Computed values

Compound, Space group, System, Method, Remark, ω_max(Γ) [cm⁻¹], measured
CrCuTe₂, P4/mmm, -, PET-OMat-S (machine-learned potential), without LO-TO splitting, 169, -
rock-salt BaS, Fm-3m, -, PW91, without LO-TO splitting, 139, highest zone-centre phonon = 150 cm⁻¹ (infrared reflection TO mode)
lithium indium telluride (LiInTe₂), P3m1, (0001) plane strained biaxially by +0.75%, PBEsol, without LO-TO splitting, 364, -
TiSnSe₄, P3m1, under uniaxial strain of +2.25% in the [0001] direction, PET-MAD-S 1.6+D3(BJ) (machine-learned potential), without LO-TO splitting, 299, -
trigonal selenium, -, -, PET-OMat-S (machine-learned potential), without LO-TO splitting, 226, "highest zone-centre phonon = 237 cm⁻¹ (trigonal selenium, single crystal, A1, Raman)"
PdTe2, P-3m1, +1% uniaxial strain along [1-100], PBEsol, without LO-TO splitting, 184, -
ordered W₀.₇₅Mo₀.₂₅S₁.₅Te₀.₅, Pm, -, PET-OMAD-S+D3(BJ) (machine-learned potential), without LO-TO splitting, 434, -
ordered Si₀.₅Ge₀.₅, Ama2, under uniaxial strain of +0.8% in the [100] direction, Tersoff (force field), without LO-TO splitting, 494, "Si0.5Ge0.5 (diamond-type random alloy, Fd-3m): highest zone-centre phonon = 490 cm⁻¹ (film, 300 K, Raman scattering)"
In₇P₄As₃, Cm, -, PET-MAD-S 1.6 (machine-learned potential), without LO-TO splitting, 323, -
ZnSc₂S₂Se₂, Cmm2, -, SevenNet-0+D3(BJ) (machine-learned potential), without LO-TO splitting, 312, -
K5LiSe3, P-62m, -, PET-MAD-S 1.6 (machine-learned potential), without LO-TO splitting, 390, -
C₇Sn, Cm, -, GFN1-xTB (tight binding), doubtful: it relaxed to a cell whose proportions differ from the given one's by over 8%; without LO-TO splitting, 1386, -